Calculated properties

At the HSE06 level, CuInSb in I4mm, No. 107 shows a calculated E_g of 0.00 eV.

At the HISS level, NbWMn2 in Fm-3m, No. 225 shows a calculated E_g of 0.00 eV.

According to LDA+U, Sr2UNiO6 in Fm-3m, No. 225 has a calculated E_g of 2.55 eV.

According to r²SCAN, Fe7InN2 in Fm-3m, No. 225 (+1.5% equibiaxial strain in (001), other strain components zero) has a calculated E_g of 0.00 eV.

At the LDA level, InB2NSb2 in P3m1, No. 156 (at the lattice parameters of GaB2NSb2) shows a calculated E_g of 0.00 eV.

According to HSE06, CuTlTe2 in P-4m2, No. 115 has a calculated E_g of 0.00 eV. In experiments on CuTlTe2 (phase not stated), the band gap is 0.9 eV.

At the HSE12 level, Cs2SnCl2At2 in I4/mmm, No. 139 (under 0.5 GPa pressure) shows a calculated E_g of 2.23 eV.

According to mBEEF, Co2Ge3 in C2/c, No. 15 has a calculated E_g of 0.00 eV.

According to BLYP, W2Ru7Ir in P3m1, No. 156 has a calculated E_g of 0.00 eV.

At the DD-PBE0 level, Se2S in P21, No. 4 (-3.6% biaxial strain parallel to (001)) shows a calculated E_g of 2.31 eV.

At the HSE06 level, Ti6FeGa2 in P-62m, No. 189 shows a calculated E_g of 0.00 eV.

According to PBEsol, Fe5Co4Pt in P4/mmm, No. 123 (+2.4% uniaxial deformation along [001]) has a calculated E_g of 0.00 eV.

According to LDA, MgTe in F-43m (-4.5% uniaxial strain along [111]) has a calculated E_g of 2.17 eV. When unstrained MgTe (F-43m) is measured, the band gap is 3.6 eV.

At the HSE06 level, AgPbOBr in P4/nmm, No. 129 (under 3 GPa pressure) shows a calculated E_g of 1.44 eV.

At the HSE06 level, NbZrTi2O8 in P422, No. 89 shows a calculated E_g of 1.47 eV.

At the HSE12 level, AuNi2InSn4 in P-3m1, No. 164 shows a calculated E_g of 0.00 eV.

According to LDA, ScAlSb2 in P63mc, No. 186 has a calculated E_g of 0.00 eV.

According to LDA, Fe2Cu3Ge in P63/mmc, No. 194 has a calculated E_g of 0.00 eV.

At the HSE06 level, Mo5S6 in P-31c, No. 163 shows a calculated E_g of 0.00 eV.

According to HSE06, ordered Hf0.5Ti1.5BiP in P3m1, No. 156 has a calculated E_g of 0.00 eV.

At the HSE06 level, Fe7Sn in I4/mmm, No. 139 (at the lattice parameters of Fe7Ge) shows a calculated E_g of 0.00 eV.

According to PBEsol, ordered Sr0.5Ca0.5AuF4 in I422, No. 97 (remark: doubtful: a missing or small moment may come from starting with too little spin, or none) has a calculated E_g of 0.00 eV.

According to HISS, Sr2Te3 in P-1, No. 2 has a calculated E_g of 1.60 eV.

At the r²SCAN level, Sc2NiGaO6 in R3, No. 146 (at the lattice parameters of Sc2NiAlO6) shows a calculated E_g of 0.00 eV.